Simulation summary

crystal & space group & system & theory & remark & result & experimental value \\
\hline
Ba2SrBi2 & P-3m1, #164 & - & r2SCAN+rVV10 & - & net spin moment 0.00 μB per atom & - \\
YInO2 & P63mc, #186 & spin-unpolarized & DFT-PBE & - & calculated Eg^dir 1.31 eV & - \\
Co3V3S8 & R-3m & - & DFT-r2SCAN & - & calculated bandgap energy 0.07 eV & - \\
U2ZrSe3S3 & P-62m & - & DFT-r2SCAN & - & formation energy -1.65 eV/atom & - \\
potassium metaniobate (KNbO3) & R3m, #160 & - & DFT-r2SCAN & - & formation energy -1.98 eV/atom & KNbO3 (orthorhombic perovskite, Amm2): formation enthalpy -1336 kJ/mol, or -2.769 eV/atom (powder, 298 K, oxide melt solution calorimetry with thermochemical cycle) \\
VClF & Pmma & - & r2SCAN+U & - & volume per atom 18.0 Å3/atom & - \\
CuCdBS3 & Cc & - & HSEsol & - & calculated Eg^dir 2.72 eV; volumetric mass density 4.69 g/cc & - \\
Ti3Mn & Pm-3n, #223 & - & DFT-PBEsol & - & volume per atom 14.8 Å3/atom & - \\
scheelite-type calcium molybdenum oxide & I41/a, #88 & - & r2SCANh & - & net spin moment 0.00 μB per atom & - \\
K2NaVO4 & C2/m, #12 & - & DFT-HSE06 & - & calculated bandgap energy 5.46 eV & - \\
Sc2W5Be4C9 & R-3m, #166 & - & DFT-r2SCAN & - & volumetric mass density 9.98 g/cc; formation energy with respect to competing phases 132 meV atom⁻¹; atomization energy per atom 6.77 eV/atom; density of states at the Fermi level 0.18 per eV per atom & - \\
SrCaOI2 & C2/m & - & DFT-HSE06 & - & calculated Eg^dir 4.53 eV & - \\
ordered SiSe0.5S1.5 & P21, #4 & - & r2SCANh & - & formation energy -0.72 eV/atom & - \\
VRe2O9 & Cmc21 & - & r2SCAN+U+rVV10 & - & volumetric mass density 5.27 g/cc; formation energy with respect to competing phases -4 meV atom⁻¹ & - \\
NASICON-type SrZr4(PO4)6 & - & - & DFT-r2SCAN & - & formation energy -3.03 eV/atom & - \\
MgAuP & Pnma, #62 & - & DFT-r2SCAN & - & volumetric mass density 7.92 g/cc; formation energy with respect to competing phases 167 meV atom⁻¹; atomization energy per atom 3.19 eV/atom; density of states at the Fermi level 0.09 per eV per atom & - \\
Ba2HgWO6 & Fm-3m, #225 & - & DFT-r2SCAN & - & volumetric mass density 8.29 g/cc; formation energy with respect to competing phases 51 meV atom⁻¹; atomization energy per atom 5.35 eV/atom & - \\
CsAu2P & R-3m, #166 & - & r2SCAN+rVV10 & - & volume per atom 33.5 Å3/atom & - \\
UMn4B4 & Immm, #71 & - & DFT-r2SCAN & - & maximum magnetic moment on an individual atom 2.39 μB; μ0M 0.80 T; magnitude of the spin polarisation P at the Fermi energy 13 % & - \\
lithium lanthanum orthosilicate (LiLaSiO4) & P21/c, #14 & - & DFT-r2SCAN & - & formation energy -3.23 eV/atom & - \\
Ba4Fe3HfO12 & Im-3, #204 & element: Fe & PBEsol+U+V & - & mean Hubbard parameter U from linear-response calculations 7.23 eV; mean extended Hubbard parameter V for metal–ligand pairs (linear response) 1.41 eV; d character of the VBM (PBEsol+U+V) 4 % & - \\
Li2MgCdP2 & P-4m2, #115 & - & DFT-r2SCAN & - & volumetric mass density 3.21 g/cc; formation energy with respect to competing phases -41 meV atom⁻¹; atomization energy per atom 2.85 eV/atom & - \\
Tl5Tm2Bi3Te10 & Cmcm, #63 & - & r2SCAN+rVV10 & - & volume per atom 34.4 Å3/atom & - \\
titanium(IV) oxide (TiO2) & R-3m, #166 & - & DFT-r2SCAN & - & formation energy -3.16 eV/atom & TiO2 (phase not stated): formation enthalpy -939.7 kJ/mol (298.15 K) \\
NaCrSn2S6 & P-31m, #162 & - & r2SCAN+rVV10 & - & net spin moment 0.00 μB per atom & - \\
CrAs3O6 & Ima2, #46 & - & r2SCAN+U & - & maximum magnetic moment on an individual atom 2.39 μB; μ0M 0.00 T; energetic preference for ferromagnetism over the lowest-lying alternative ordering -84 meV per magnetic atom & - \\
potassium cyanide (KCN) & I4mm, #107 & - & PBE0 & - & formation energy -0.28 eV/atom & KCN (Fm-3m): formation enthalpy -112.5 kJ/mol (298 K) \\
AgRe2O6 & P4/mmm, #123 & - & DFT-r2SCAN & the magnetic order is undecided & net spin moment 0.00 μB per atom & - \\
LuWO4Cl & P-1, #2 & - & r2SCAN+rVV10 & - & calculated bandgap energy 3.86 eV & - \\
Si4ON4 & Pmm2 & - & DFT-HSE06 & - & calculated bandgap energy 3.48 eV & - \\
CsCl-type YAu(110) surface & - & - & DFT-r2SCAN & - & surface energy σ 1.07 J m⁻² & - \\
La2MgSb4 & P4/nmm, #129 & - & DFT-r2SCAN & - & net spin moment 0.00 μB per atom & - \\